DFT results

formula & space group & system & theory & remark & result & observed \\
\hline
beta-copper(I) tetraiodomercurate(II) & I-42m & +2.4% biaxial strain parallel to (100) & r2SCAN & - & average volume per atom 34.0 A^3/atom & unstrained Cu2HgI4 (I-42m): volume = 32.45 Å³/atom (diffraction) \\
chalcopyrite BeSiN2 & I-42d & +1.6% uniaxial strain along [001] & PBEsol & without LO-TO splitting & top zone-centre optical mode 879 cm⁻¹ & - \\
anatase titanium dioxide & I4_1/amd & [110] axis strained uniaxially by +1% & GFN1-xTB (tight binding) & - & minimum optical phonon frequency ω_min at the Γ point (imaginary modes negative) -55.55 cm⁻¹ & - \\
scandium monotelluride & P6_3/mmc & - & PBEsol & - & density of states within about 0.2 eV of the Fermi energy 0.517 states/eV per atom & - \\
TaNbV2N4 & Pmm2 & +2% biaxial strain in the (001) plane & r2SCAN & - & density of states within about 0.2 eV of the Fermi energy 0.079 states/eV per atom & - \\
cupric oxide & P6_3/mmc & at 1.5 GPa & PBE+D3(BJ) & doubtful & density of states within about 0.4 eV of the Fermi energy 0.941 states/eV per atom & - \\
BaAg2Se2 & I4/mmm & +2% biaxial strain parallel to (001) & PBE & - & lattice parameter along the a axis 4.329 Å; unit-cell edge length c 13.91 Å; calculated density 6.510 g cm⁻³; average nearest-neighbor distance ⟨d_NN⟩ 2.938 Å; shortest bond length from Se to its first coordination sphere 2.797 Å; longest center-to-vertex distance in the Se coordination polyhedron 2.797 Å & - \\
MgZnCl4 & P2/m & - & PBE+D3(BJ) & - & modulus of rigidity (Hill average) 12.48 GPa; E_VRH 31.89 GPa; Poisson's ratio (Hill) 0.278 & - \\
hafnium oxide & Pbca & - & PBEsol & - & modulus of rigidity (Hill average) 76.17 GPa; E_VRH 202.1 GPa; Poisson's ratio (Hill) 0.327; polycrystalline P-wave velocity 5.741 km s⁻¹; transverse elastic wave velocity in the polycrystal 2.911 km s⁻¹ & HfO2 (P21/c): shear modulus = 109.2 GPa (powder, sonic resonance at room temperature); HfO2 (monoclinic, P21/c): Young's modulus = 240 GPa (298 K); HfO2 (phase not stated): Poisson's ratio = 0.2 \\
high tridymite (silica) & - & [1-100] axis strained uniaxially by -2% & PBEsol & - & avg. transverse strain ε_T 0.667 % & - \\
TaCuAl2 & I4/mmm & - & PET-OMat-S (machine-learned potential) & without LO-TO splitting & top zone-centre optical mode 311 cm⁻¹ & - \\
ordered In0.125Ga0.875P0.625As0.375 & Cm & - & HSE06@PBE & - & theoretical VBM–CBM gap 1.56 eV & - \\